Task: estimate the PBE+D3(BJ) result for Cu2HgSiSe4 (I-4) (-2.4% biaxial strain in the (001) plane, other dimensions held).
Answer: computed band gap 0.31 eV

Q: What does GLLB-SC give for orthorhombic ordered Sn₀.₅Ge₀.₅N (Ima2)?
A: The computed band gap is 1.42 eV.

Q: What does GGA-PBEsol give for tetragonal PbSrSn₂O₆ (P4/mmm)?
A: The computed band gap is 1.37 eV.

Q: What does HSE give for orthorhombic CrSBr (Pmmn)?
A: The computed band gap is 1.76 eV.
Experiment gives CrSBr (Pmmn) an optical gap of 1.34 eV (295 K, exciton resonance from polarised reflectance).

Task: estimate the GGA-PBEsol result for cubic ZnO (F-43m).
Answer: computed band gap 0.59 eV
Experiment gives it a band gap of 3.27 eV (zinc blende).

Q: What does PBE0 give for hexagonal diamond Si (-0.5% strain applied along the [1-100] axis)?
A: The computed band gap is 1.67 eV.
When unstrained Si (4-layer polytype, P63/mmc) is measured, the band gap is 1.2 eV (optical transmission).

Q: What does rSCAN give for a two-dimensional (2D) nanosheet of WS₂?
A: The computed band gap is 1.91 eV.

Task: estimate the HSE06@PBE result for hexagonal LaAlO₃ (P6₃/mmc).
Answer: computed band gap 5.09 eV
In the lab, LaAlO3 (perovskite, R-3c) shows a band gap of 5.6 eV.

Task: estimate the r²SCAN+rVV10 result for orthorhombic MoO₃ (+1.8% [010]/[100] shear strain).
Answer: computed band gap 2.05 eV
Measurements on unstrained MoO3 (Pnma) find a band gap of 2.8 eV (powder, diffuse reflectance).

Q: What does GFN1-xTB (tight binding) give for beta-Si₃N₄?
A: The computed band gap is 4.86 eV.
Experiment gives Si3N4 (amorphous) a band gap of 5.0 eV (approximate value).

Q: What does HSE06@PBE give for rhombohedral ZnSnO₃ (R32)?
A: The computed band gap is 2.99 eV.
Measurements on ZnSnO3 (phase not stated) find a band gap of 3.5 eV (1e+20 carriers per cm³).

Q: What does HSE06@PBE give for Y3GeN3O2 (Fmm2)?
A: The computed band gap is 3.57 eV.